crystal  symmetry  case  measured  method  remark  volume [Å3/atom]
zinc metasilicate (ZnSiO₃)  R3c, #161  -  ZnSiO3 (C2/c): volume = 11.05 Å³/atom (diffraction)  HSE06  -  8.4
Tl2Se  P-3m1  -  -  WC  -  31.4
Pb₂Mg₆Se₄Te₃S  Fmm2, #42  under biaxial strain of -2% in the (001) plane  -  PBEsol  -  30.5
Ba₆Pd₅O₁₅  R32, #155  -  -  PET-OMat-S (machine-learned potential)  -  16.0
delafossite AgScO2  R-3m  -  -  SevenNet-l3i5+D3(BJ) (machine-learned potential)  -  13.8
HfTi₅Sn₄  P4/m, #83  -  -  PBEsol  -  19.2
Cu4Zn5  I4/mmm  -  -  PET-MAD-S 1.6 (machine-learned potential)  doubtful: it relaxed to a cell whose proportions differ from the given one's by over 8%  12.6
Bi₂Ge₂S₇  C2/m, #12  -  -  WC  -  25.7
vanadium dioxide (VO₂)  Cmcm, #63  under biaxial strain of +2.25% in the (001) plane  unstrained VO2 (P21/c): volume = 9.79 Å³/atom (diffraction)  PBEsol  -  11.8
BaSrPt2Pb6  Amm2  -  -  PBEsol  -  28.9
calcium zirconate (CaZrO₃)  R-3c, #167  -  CaZrO3 (Pm-3m): volume = 12.99 Å³/atom (diffraction)  PBEsol  -  13.0
Mo₁₅Sn₂Se₁₉  R-3c, #167  -  -  CAM-B3LYP  -  23.2
La2PdAs2  P63/mmc  +2% biaxial strain in the (0001) plane  -  PBEsol  -  25.0
BaLaPd2P2  P-3m1  -2.4% biaxial strain in the (0001) plane  -  SG4  -  21.2
W₂TiO₆  P-6m2, #187  -  -  rVV10  -  11.9
Ti3B2O  C2/m  -  -  r²SCAN+D3(BJ)-ATM  -  10.7
SnF₃Br  Pmmn, #59  -  -  r²SCAN+D3(BJ)  -  19.4
Cr3Fe  Cmcm  -2.4% biaxial strain in the (001) plane  -  PBEsol  -  10.7
Ge3Si3C2  Pmm2  -  -  PBEsol  -  15.7
zinc pyroarsenate (Zn₂As₂O₇)  P-1, #2  -  Zn2As2O7 (C2/c): volume = 12.13 Å³/atom (240 K, diffraction)  PBEsol  -  12.0
MnCrP₂  P6₃/mmc, #194  -  -  PBEsol  -  11.9
Ba2RuFeO6  I4/mmm  -  -  PET-OMat-S (machine-learned potential)  -  13.3
GeSe2  I-42d  -1.5% biaxial strain in the (110) plane  -  HSE06  -  28.2
C₁₇Fe₅PtO₁₆  P-1, #2  -  -  r²SCAN+D3(BJ)  -  14.3